Computed values

[DFT (PBEsol)] TiHfCN [P4/mmm], (110) surface, 9.0 Å film: work function φ = 3.33 eV
[DFT (PBE)] orthorhombic ordered W0.5Mo0.5(001) [Pmmm], t_film = 4.4 Å: work function φ = 4.50 eV
[rev-vdW-DF2] graphite (C) [P63/mmc], sheet, 4 layers (remark: doubtful): work function φ = 4.49 eV; vs experiment: C (graphene, P63/mmc): work function 4.39 eV (monolayer, threshold X-PEEM)
[DFT (PBEsol)] B2 ScAg [Pm-3m], (110) surface, 14.6 Å film: work function φ = 3.69 eV